Benchmark for Re2Co21B6 (Fm-3m)

Volume. Calculations give 9.64 Å³/atom with r²SCAN and 9.76 Å³/atom with PBE. In the lab it is 10.02 Å³/atom (diffraction).

Lattice constant a. Calculations give 10.42 Å with PBE. Experiment gives 10.516 Å (Cr23C6 type (tau)) and 10.494 Å (Cr23C6 type (tau)).